Simulation summary

[hybrid DFT (HSE06)] Al2PdF6 in Fm-3m, lattice fixed to that of PdTl2F6: computed minimum direct energy gap = 1.850 eV
[WC] Ga2Sr3O6 in I4/mmm: computed minimum direct energy gap = 1.938 eV
[vdW-DF-cx] PbRhNb in F-43m: computed minimum direct energy gap = 0.998 eV
[hybrid DFT (HSE06)] Al2InP3 in I-4m2, (001) plane strained biaxially by +1%: computed minimum direct energy gap = 2.525 eV
[DFT (LDA)] Hg2Cd4STe5 in P3m1, (0001) plane strained biaxially by +2% (remark: doubtful: the gap is so narrow that the bands may be crossed or inverted): computed minimum direct energy gap = 0.039 eV
[GW (G0W0@PBE)] SnI2 (tin diiodide) in R-3m: computed minimum direct energy gap = 2.639 eV [experiment: SnI2 (layered 2H-PbI2 type (1T) monolayer, P-3m1): band gap 2.9 eV (monolayer, film, scanning tunnelling spectroscopy)]
[hybrid DFT (HSE06)] Bi2LuNaO6 in R3: computed minimum direct energy gap = 1.969 eV, directional harmonic mean hole mass ⟨1/mh*⟩⁻¹ = 1.201 m₀
[hybrid DFT (HSE06)] Ag2LaLiP2 in P-3m1: computed minimum direct energy gap = 1.385 eV
[hybrid DFT (HSE06)] AuRbSe2O8 in P-1: computed minimum direct energy gap = 3.768 eV
[r²SCAN+rVV10] HgZn3Te4 in R3m: computed minimum direct energy gap = 0.832 eV
[DFT (LDA)] GaPSiSe in P3m1, lattice fixed to that of GaPSiS: computed minimum direct energy gap = 1.754 eV
[PBEsol+D3] RbK2CuSe2 in I4/mmm: computed minimum direct energy gap = 1.581 eV
[DD-r²SCANH] InS (indium(II) sulfide) in Fmm2: computed minimum direct energy gap = 2.237 eV [experiment: InS (orthorhombic, Pnnm): smallest direct gap 2.58 eV (single crystal, 10 K, optical absorption)]
[hybrid DFT (HSE06)] Li2NaAs in Fm-3m: computed minimum direct energy gap = 2.482 eV
[r²SCAN50] Ga3AlP2As2 in P3m1: computed minimum direct energy gap = 4.139 eV
[rVV10] C2H6Zn in P21/c, at a pressure of 1.5 GPa: computed minimum direct energy gap = 4.276 eV